DFT results

Task: estimate the PBE0@PBE result for SiO2 (space group P6_422) ([1-100] axis strained uniaxially by +4.5%).
Answer: calculated bandgap energy 8.2 eV
When unstrained SiO2 (hexagonal, P3121) is measured, the band gap is 8.9 eV (direct).

Q: What does HSE06@PBE give for InGa5N6 (space group Cm) (+3% strain along the [001] axis, no transverse cell relaxation)?
A: The calculated bandgap energy is 2.1 eV.

Q: What does LDA give for CrFeCo2N4 (space group Cm) ((001) in-plane biaxial strain of -1.5%, no out-of-plane cell relaxation)?
A: The calculated bandgap energy is 0.0 eV.

Task: estimate the HSE06@PBE result for Ba2CaMoO6 (space group Fm-3m) (+3% biaxial strain in the (001) plane, other dimensions held).
Answer: calculated bandgap energy 3.7 eV

Task: estimate the PBEsol result for YGa2N3 (space group Cm) (P = 5 GPa).
Answer: calculated bandgap energy 1.3 eV

Q: What does r²SCAN0 give for YScAlN3 (space group P3m1) ((0001) biaxial strain, ε = +0.5%)?
A: The calculated bandgap energy is 2.3 eV.

Q: What does PBE0@PBE give for Zn3SSe2 (space group I-4m2)?
A: The calculated bandgap energy is 3.4 eV.

Task: estimate the GW (G0W0 from PBEsol) result for orthorhombic GeSe.
Answer: calculated bandgap energy 0.9 eV
In the lab, it shows a band gap of 1.2 eV (optical).